DFT results

Compound & Symmetry & System & experiment & Functional & Remark & Result \\
\hline
NiPt2IrSi4 & Pm & - & - & MACE-MPA-0 (machine-learned potential) & without LO-TO splitting & highest optical phonon frequency at Γ 415 cm^-1 \\
In6Se5S & Cm & - & - & PBE+D3(BJ) & - & V/N 29 Å3/atom \\
ZnMgSe2 & P6_3mc & (0001) plane strained biaxially by +2.4% & - & PBE & - & (0001) out-of-plane strain -1.754 % \\
Pd2ZnMn & Pmmm & lattice fixed to that of MnCoPd2 & - & PBEsol & - & calculated bandgap energy 0.0 eV \\
YGe2SbS5 & - & 2D sheet & - & HSE06@PBE & - & calculated bandgap energy 1.2 eV \\
AgYOSe & R3m & lattice fixed to that of YAgOTe & - & PBEsol & - & mean nearest-neighbor separation 2.459 Å; ⟨dNN⟩ (Se site, 3-fold coordination) 2.609 Å \\
Ti2PbSrS6 & P4/mmm & - & - & PBEsol & - & near-Fermi-level density of states (DOS, window half-width ≈ 0.2 eV) 0.288 states/eV per atom \\
Ge3Hf3N8 & Pm & - & - & PBEsol & - & ⟨dNN⟩ (Hf site, 4-fold coordination) 2.038 Å \\
Al4GaP5 & Imm2 & - & - & HSE06@PBE & - & calculated bandgap energy 2.3 eV \\
TeMoO6 & P4mm & - & - & SevenNet-0 (machine-learned potential) & - & Hill-averaged shear modulus GH 89.28 GPa; E_VRH 222.8 GPa; C11 294.0 GPa; C12 175.7 GPa; C13 36.39 GPa; C33 271.7 GPa \\
TiCsBr3 & P6_3/mmc & - & - & PW91 & doubtful: the k-mesh, or the interpolation on it, may be too coarse & magnetic moment per atom 0.3 μ_B/atom \\
NbBiNa2O6 & R3 & - & - & vdW-DF-C09 & - & harmonic mean of the directional hole effective masses 6.258 m_e \\
ScCd & Pm-3m & on the lattice of ScAg & - & optB88-vdW & - & bulk elastic modulus 106 GPa \\
InCu3O2 & Pmma & at 8 GPa & - & MACE-MPA-0 (machine-learned potential) & doubtful: it relaxed to a cell whose proportions differ from the given one's by over 8% & V/N 14 Å3/atom \\
Mo2Se3Te & P3m1 & +0.75% uniaxial deformation along [0001] & Mo2Se3Te (alloy, P63/mmc): optical gap 1.42 eV (1 layer, photoluminescence peak) & HSE06@PBE & - & calculated minimum vertical band gap 1.702 eV \\
FePd3 & Pm-3m & lattice fixed to that of Ni3Fe & unstrained FePd3 (Cu3Au type, Pm-3m): ordered moment 2.7 μB (for Fe) & LDA & - & near-Fermi-level density of states (DOS, window half-width ≈ 0.2 eV) 1.067 states/eV per atom; mean carrier speed at the Fermi energy 3.072 10⁵ m/s; degree of spin polarisation around EF -47.84 %; largest on-site spin moment 2.708 μ_B \\
CdSnO2 & P4mm & - & - & r2SCAN & doubtful: it includes the strain energy of another functional's geometry & formation energy per atom -1.1 eV atom⁻¹ \\
BiTeI & - & sheet & - & HSE03 & doubtful & EA 4.3 eV \\
Sc3B5As8 & Pm & - & - & PET-MAD-S 1.6 (machine-learned potential) & without LO-TO splitting & highest optical phonon frequency at Γ 834 cm^-1 \\
ZnSn2O3 & P4/nmm & at a pressure of 0.5 GPa & - & r2SCAN+D3(BJ) & - & volumetric change -1.291 % \\
MoWNbSi6 & Fmm2 & (001) plane strained biaxially by +2.4% & - & PBEsol & - & V/N 14 Å3/atom \\
AlGa2InS6 & R3 & - & - & MACE-MPA-0 (machine-learned potential) & - & V/N 19 Å3/atom \\
WTaS8 & P422 & - & - & LDA & - & near-Fermi-level density of states (DOS, window half-width ≈ 0.2 eV) 0.231 states/eV per atom \\
Zn2STe & P-4m2 & - & - & Stillinger-Weber (force field) & without LO-TO splitting & highest optical phonon frequency at Γ 423 cm^-1 \\